{"formula": "triclinic SrMn23F48", "sg": "P1", "xc": "r2SCAN+U", "maximum on-site magnetic moment [Bohr magnetons]": 4.26, "saturation magnetic polarisation Js [T]": 0.06, "lowest energy among non-FM spin configurations, referenced to FM [meV per magnetic atom]": -17}
{"formula": "triclinic Zn7TiTa8O28", "sg": "P1", "xc": "r²SCAN", "remark": "the magnetic order is undecided", "maximum on-site magnetic moment [Bohr magnetons]": 0.88, "saturation magnetic polarisation Js [T]": 0.04, "lowest energy among non-FM spin configurations, referenced to FM [meV per magnetic atom]": 0.0}
{"formula": "hexagonal CrNi6Sn", "sg": "P-6m2", "xc": "r²SCAN", "maximum on-site magnetic moment [Bohr magnetons]": 2.88, "saturation magnetic polarisation Js [T]": 0.09, "absolute value of the spin polarization at EF [%]": 29, "lowest energy among non-FM spin configurations, referenced to FM [meV per magnetic atom]": -21}
{"formula": "triclinic Na2Ni3O5", "sg": "P-1", "xc": "r2SCAN+U+rVV10", "maximum on-site magnetic moment [Bohr magnetons]": 1.59, "saturation magnetic polarisation Js [T]": 0.00, "lowest energy among non-FM spin configurations, referenced to FM [meV per magnetic atom]": -35}
{"formula": "monoclinic Li24CoNb7O32", "sg": "Cm", "xc": "HSEsol", "remark": "the magnetic order is undecided", "maximum on-site magnetic moment [Bohr magnetons]": 1.54, "saturation magnetic polarisation Js [T]": 0.04}
{"formula": "cubic MgRh2Sb", "sg": "Fm-3m", "xc": "r2SCAN+rVV10", "maximum on-site magnetic moment [Bohr magnetons]": 0.39, "saturation magnetic polarisation Js [T]": 0.15, "absolute value of the spin polarization at EF [%]": 0.00, "lowest energy among non-FM spin configurations, referenced to FM [meV per magnetic atom]": 11}
{"formula": "perovskite CaTcO3", "xc": "r²SCAN", "maximum on-site magnetic moment [Bohr magnetons]": 1.53, "saturation magnetic polarisation Js [T]": 0.00, "lowest energy among non-FM spin configurations, referenced to FM [meV per magnetic atom]": -240}
{"formula": "Sr8LaZr7O24", "sg": "P-1", "xc": "r2SCAN0", "remark": "the magnetic order is undecided", "maximum on-site magnetic moment [Bohr magnetons]": 0.23, "saturation magnetic polarisation Js [T]": 0.02, "lowest energy among non-FM spin configurations, referenced to FM [meV per magnetic atom]": 0.0}
{"formula": "monoclinic CaV3O8", "sg": "C2/m", "xc": "r2SCAN+U", "remark": "the magnetic order is undecided", "maximum on-site magnetic moment [Bohr magnetons]": 0.78, "saturation magnetic polarisation Js [T]": 0.07, "lowest energy among non-FM spin configurations, referenced to FM [meV per magnetic atom]": 0.0}
{"formula": "NaIr2O6", "sg": "P-31m", "xc": "r²SCAN", "remark": "the magnetic order is undecided", "maximum on-site magnetic moment [Bohr magnetons]": 0.19, "saturation magnetic polarisation Js [T]": 0.00, "absolute value of the spin polarization at EF [%]": 0.00, "lowest energy among non-FM spin configurations, referenced to FM [meV per magnetic atom]": -3}
{"formula": "monoclinic MgNi15Si8O32", "sg": "C2/m", "xc": "r2SCAN+U", "remark": "the magnetic order is undecided", "maximum on-site magnetic moment [Bohr magnetons]": 1.70, "saturation magnetic polarisation Js [T]": 0.04, "lowest energy among non-FM spin configurations, referenced to FM [meV per magnetic atom]": -2}
{"formula": "triclinic Fe8VO4(PO4)7", "sg": "P1", "xc": "r2SCAN+U", "maximum on-site magnetic moment [Bohr magnetons]": 3.86, "saturation magnetic polarisation Js [T]": 0.00, "lowest energy among non-FM spin configurations, referenced to FM [meV per magnetic atom]": -17}
{"formula": "monoclinic vanadium(IV) oxide (VO2)", "sg": "C2", "xc": "HSE06", "remark": "the magnetic order is undecided", "maximum on-site magnetic moment [Bohr magnetons]": 0.76, "saturation magnetic polarisation Js [T]": 0.34, "lowest energy among non-FM spin configurations, referenced to FM [meV per magnetic atom]": 1}
{"formula": "Fe3Co4Al", "sg": "P4/mmm", "xc": "r²SCAN", "maximum on-site magnetic moment [Bohr magnetons]": 3.07, "saturation magnetic polarisation Js [T]": 1.91, "absolute value of the spin polarization at EF [%]": 75, "lowest energy among non-FM spin configurations, referenced to FM [meV per magnetic atom]": 250}
{"formula": "GdMgCu4", "sg": "F-43m", "xc": "r²SCAN", "maximum on-site magnetic moment [Bohr magnetons]": 7.12, "saturation magnetic polarisation Js [T]": 0.00, "absolute value of the spin polarization at EF [%]": 0.00, "lowest energy among non-FM spin configurations, referenced to FM [meV per magnetic atom]": -22}
{"formula": "rhombohedral Ho3CrO6", "sg": "R-3", "xc": "r2SCAN+U", "remark": "4f moments left out; the magnetic order is undecided", "maximum on-site magnetic moment [Bohr magnetons]": 2.51, "saturation magnetic polarisation Js [T]": 0.26, "lowest energy among non-FM spin configurations, referenced to FM [meV per magnetic atom]": 0.0}
{"formula": "wolframite-type nickel tungsten oxide", "xc": "r2SCAN+rVV10", "maximum on-site magnetic moment [Bohr magnetons]": 1.63, "saturation magnetic polarisation Js [T]": 0.00, "lowest energy among non-FM spin configurations, referenced to FM [meV per magnetic atom]": -17, "experimental value": "ordered moment 2.25 μB (for Ni, by neutron diffraction, on a single crystal)"}
{"formula": "Mn4FeGa", "sg": "Cmmm", "xc": "r²SCAN", "maximum on-site magnetic moment [Bohr magnetons]": 3.50, "saturation magnetic polarisation Js [T]": 0.00, "absolute value of the spin polarization at EF [%]": 0.00, "lowest energy among non-FM spin configurations, referenced to FM [meV per magnetic atom]": -117}
{"formula": "Tl16Hg7RuTe16", "sg": "P1", "xc": "r2SCAN+rVV10", "remark": "the magnetic order is undecided", "maximum on-site magnetic moment [Bohr magnetons]": 1.27, "saturation magnetic polarisation Js [T]": 0.02, "lowest energy among non-FM spin configurations, referenced to FM [meV per magnetic atom]": -1}
{"formula": "orthorhombic Sr23Sn4VO32", "sg": "Cmmm", "xc": "r2SCANh", "remark": "the magnetic order is undecided", "maximum on-site magnetic moment [Bohr magnetons]": 2.40, "saturation magnetic polarisation Js [T]": 0.03}
{"formula": "Ba2YbTaO6", "sg": "Fm-3m", "xc": "r2SCAN+rVV10", "remark": "the magnetic order is undecided", "maximum on-site magnetic moment [Bohr magnetons]": 0.94, "saturation magnetic polarisation Js [T]": 0.08, "lowest energy among non-FM spin configurations, referenced to FM [meV per magnetic atom]": 0.0}
{"formula": "tetragonal Sm5Tl4", "sg": "I4/mmm", "xc": "r²SCAN", "remark": "4f moments left out; the magnetic order is undecided", "maximum on-site magnetic moment [Bohr magnetons]": 0.33, "saturation magnetic polarisation Js [T]": 0.10, "absolute value of the spin polarization at EF [%]": 39, "lowest energy among non-FM spin configurations, referenced to FM [meV per magnetic atom]": 3}
{"formula": "triclinic AgHf14ZrO32", "sg": "P1", "xc": "PBE0", "remark": "the magnetic order is undecided", "maximum on-site magnetic moment [Bohr magnetons]": 0.51, "saturation magnetic polarisation Js [T]": 0.02}
{"formula": "D03 FeCo3", "xc": "r²SCAN", "maximum on-site magnetic moment [Bohr magnetons]": 2.94, "saturation magnetic polarisation Js [T]": 2.24, "absolute value of the spin polarization at EF [%]": 71, "lowest energy among non-FM spin configurations, referenced to FM [meV per magnetic atom]": 290}
{"formula": "monoclinic Li4Ni2Si3O10", "sg": "C2/c", "xc": "r2SCAN+U", "maximum on-site magnetic moment [Bohr magnetons]": 1.71, "saturation magnetic polarisation Js [T]": 0.00, "lowest energy among non-FM spin configurations, referenced to FM [meV per magnetic atom]": -1}
{"formula": "Y6In2O", "sg": "Fm-3m", "xc": "r²SCAN", "remark": "the magnetic order is undecided", "maximum on-site magnetic moment [Bohr magnetons]": 0.18, "saturation magnetic polarisation Js [T]": 0.18, "absolute value of the spin polarization at EF [%]": 62, "lowest energy among non-FM spin configurations, referenced to FM [meV per magnetic atom]": 1}
{"formula": "orthorhombic Sc6Rh2In", "sg": "Immm", "xc": "r²SCAN", "maximum on-site magnetic moment [Bohr magnetons]": 0.03, "saturation magnetic polarisation Js [T]": 0.02, "absolute value of the spin polarization at EF [%]": 9}
{"formula": "triclinic Hg8Zn3FeSe12", "sg": "P1", "xc": "r2SCAN+rVV10", "maximum on-site magnetic moment [Bohr magnetons]": 3.31, "saturation magnetic polarisation Js [T]": 0.00, "lowest energy among non-FM spin configurations, referenced to FM [meV per magnetic atom]": -5}
{"formula": "orthorhombic PtIrO4", "sg": "Cmmm", "xc": "r²SCAN", "remark": "the magnetic order is undecided", "maximum on-site magnetic moment [Bohr magnetons]": 0.38, "saturation magnetic polarisation Js [T]": 0.00, "absolute value of the spin polarization at EF [%]": 0.00, "lowest energy among non-FM spin configurations, referenced to FM [meV per magnetic atom]": -3}
{"formula": "tetragonal cobalt distannide (CoSn2)", "sg": "I4/mcm", "xc": "r²SCAN", "maximum on-site magnetic moment [Bohr magnetons]": 0.61, "saturation magnetic polarisation Js [T]": 0.00, "absolute value of the spin polarization at EF [%]": 0.00, "lowest energy among non-FM spin configurations, referenced to FM [meV per magnetic atom]": -20}
{"formula": "monoclinic Ca3EuTi8F40", "sg": "Cm", "xc": "PBE0", "remark": "the magnetic order is undecided", "maximum on-site magnetic moment [Bohr magnetons]": 6.74, "saturation magnetic polarisation Js [T]": 0.10}
{"formula": "orthorhombic SrCu3O4", "sg": "Cmmm", "xc": "r²SCAN", "maximum on-site magnetic moment [Bohr magnetons]": 0.57, "saturation magnetic polarisation Js [T]": 0.00}